{"compound": "triclinic C24H12Cl4N4O2S8", "space_group": "No. 2", "system": "P = 6 GPa", "lab value": "C24H12Cl4N4O2S8 (P-1): a = 3.757, b = 12.243, c = 15.804 Å (293.1 K, X-ray diffraction, on the paper's own axes)", "method": "r²SCAN+D3(BJ)", "unit cell dimension a [Å]": 3.401, "lattice constant b [Å]": 11.19, "cell length c [Å]": 15.21, "D_calc [g cm⁻³]": 2.321, "mean nearest-neighbour distance [Å]": 1.299, "shortest center-to-vertex distance in the S coordination polyhedron [Å]": 1.703}